compound  symmetry  case  measured  method  remark  highest Γ-point phonon frequency [cm-1]
anatase-type zirconium(IV) oxide  -  -  ZrO2 (monoclinic, P21/c): highest zone-centre phonon 757 cm⁻¹ (highest Raman-active mode, Raman spectroscopy)  r²SCAN  without LO-TO splitting  617
samarium metal  No. 194  -  -  r²SCAN  without LO-TO splitting  72
B₂NP  No. 160  under biaxial strain of +1.6% in the (112̄0) plane  -  PBEsol  without LO-TO splitting  945
BiInN₂  No. 166  -  -  PET-OMat-S (machine-learned potential)  without LO-TO splitting  432
AgScO₂  No. 123  -  -  PBE+D3(BJ)  without LO-TO splitting  529
NbWAl₆  No. 123  at 12 GPa  -  r²SCAN  without LO-TO splitting  424
In₂AlP₂As  No. 156  -  -  PBE+D3  without LO-TO splitting  420
Pd₅NiGe₃  No. 38  -  -  SevenNet-l3i5 (machine-learned potential)  without LO-TO splitting  241
K₄PtNiH₄  No. 123  under uniaxial strain of -3% in the [110] direction  -  MACE-MPA-0+D3(BJ) (machine-learned potential)  without LO-TO splitting  1953
zirconium(IV) telluride  -  two-dimensional structure, uniaxial strain εxx = +1%, x ∥ shortest lattice vector  -  PBE  without LO-TO splitting  209
WC-type molybdenum mononitride  -  under uniaxial strain of -1% in the [11̄00] direction  -  r²SCAN  without LO-TO splitting  503
YIn₂GaO₆  No. 187  -  -  MACE-MPA-0 (machine-learned potential)  without LO-TO splitting  647
InAlPAs  No. 25  -  -  MACE-MPA-0 (machine-learned potential)  without LO-TO splitting  382
rock-salt indium monoantimonide  No. 225  under uniaxial strain of +1% in the [111] direction  unstrained InSb (F-43m): highest zone-centre phonon 179.5 cm⁻¹ (300 K, THz-TDS and far-FTIR reflectivity)  PBEsol  without LO-TO splitting  111
CdZnGa₄O₈  No. 12  -  -  GFN1-xTB (tight binding)  without LO-TO splitting  517
TiW  Cmmm  -1% biaxial strain in the (001) plane  -  PBEsol  without LO-TO splitting  243
Al₂PAs  No. 156  ε = -2.4% along [0001], all other strain components zero  -  PBEsol  without LO-TO splitting  430
InGaO₃  No. 155  biaxially strained by -2.25% in the (101̄0) plane, cell otherwise fixed  -  PBE  without LO-TO splitting  643
CdHgS₂  No. 160  ε = +1% along [112̄0], all other strain components zero  -  PBE  without LO-TO splitting  270
TlAg2I3  Cmcm  -  -  PBEsol  without LO-TO splitting  170
Li2NaAs  Fm-3m  -  -  SCAN  without LO-TO splitting  335
w-boron nitride  No. 186  under uniaxial strain of -3% in the [0001] direction  unstrained BN (hexagonal, P63/mmc): highest zone-centre phonon 1370 cm⁻¹ (Lorentz oscillator parameters from literature infrared data)  PBEsol+D3(BJ)  without LO-TO splitting  1156
magnesite (MgCO3)  R-3c  +2% biaxial strain in the (0001) plane  unstrained MgCO3 (R-3c): highest zone-centre phonon 1446 cm⁻¹ (single crystal, Raman)  PBE  without LO-TO splitting  1397
CaAg2O2  I41/amd  -  -  PBEsol  without LO-TO splitting  563